formula, symmetry, case, experiment, functional, remark, result
alpha-quartz SiO2, -, -2.4% biaxial strain in the (0001) plane, unstrained SiO2 (P3221): volume 12.56 Å³/atom (diffraction), Tersoff (force field), -, volume 13.4 Å³ per atom
WMo2Si6, C222, -0.8% uniaxial strain along [010], -, TPSS, -, volume 13.2 Å³ per atom
NaLaTi2O6, P4/mmm, +3.6% shear strain between [100] and [001], -, GGA-PBE, -, mean distance to the nearest neighbour 2.092 Å; shortest distance from Ti to its first shell of neighbours 1.894 Å; longest distance from Ti to its first shell of neighbours 2.042 Å
CuGaSi, P-43m, -, -, r²SCAN, -, density of states within about 0.4 eV of the Fermi level 0.252 states/eV per atom
HfSi2O6, C222, at 2 GPa, -, GGA-PBEsol, -, volume 16.6 Å³ per atom
RuNbN2, P3m1, at 9 GPa, -, GGA-PBE, -, volume 12.1 Å³ per atom
Mg3Al, Pm-3m, -, -, PET-OMat-S (machine-learned potential), -, volume 21.0 Å³ per atom
LiAlTi2O6, Pmm2, at 6 GPa, -, r²SCAN, doubtful, hole mass (harmonic mean over directions) 1.505 m_e
BeHg3Zn2Se6, Cm, on the lattice of BeHg3Zn2S6, -, LDA, "doubtful: a control may not isolate what it is meant to, or may not be quite as described", calculated smallest direct gap 0.187 eV
HfTa2C3, P-3m1, -1.5% uniaxial strain along [1-100], -, LDA, -, density of states within about 0.2 eV of the Fermi level 0.279 states/eV per atom
Sc4GeO8, C2/m, on the lattice of Ga4GeO8, -, HSE06, -, calculated smallest direct gap 5.504 eV
PtNiSi2, Pmc21, -, -, GGA-PBE, -, volume 13.8 Å³ per atom
ScPbPI2, P-6m2, -, -, rVV10, -, volume 38.8 Å³ per atom
TiS2, -, "ultrathin sheet, on the lattice of HfS2", -, LDA, -, electron affinity 5.77 eV
WS3, P4/ncc, -, -, B3LYP, -, calculated smallest direct gap 1.993 eV
In2AlN3, Cmc21, -3% uniaxial strain along [010], -, GGA-PBEsol, -, lattice constant a 10.30 Å; lattice constant b 5.685 Å; lattice constant c 5.481 Å; density 6.178 g/cm³; mean distance to the nearest neighbour 1.973 Å; shortest distance from In to its first shell of neighbours 2.138 Å
Sb2S3, R-3m, -, "Sb2S3 (amorphous, orange): formation enthalpy -151 kJ/mol, or -0.313 eV/atom", PBE+D3(BJ), -, formation energy -0.35 eV per atom
ZnGa6SiN8, P-42m, -, -, GFN1-xTB (tight binding), without LO-TO splitting, highest zone-center phonon 650 cm⁻¹
B3Al3N4P2, Cm, -, -, vdW-DF-C09, -, hole mass (harmonic mean over directions) 1.095 m_e
In2GaAlSe6, Cm, -, -, SevenNet-0 (machine-learned potential), -, bulk modulus 43 GPa
Sn2Ge2SeS2Te, P1, -, -, GGA-PBE, -, electron effective mass 0.42 electron masses
GeSnSe4, P-3m1, -, -, LDA, doubtful: it includes the strain energy of another functional's geometry, formation energy -0.21 eV per atom
ScInN2, P3m1, -, -, GGA-PBEsol, -, electron effective mass 0.20 electron masses
BiAlO3, R3m, +3% biaxial strain in the (0001) plane, -, GGA-PBEsol, -, electron effective mass 0.34 electron masses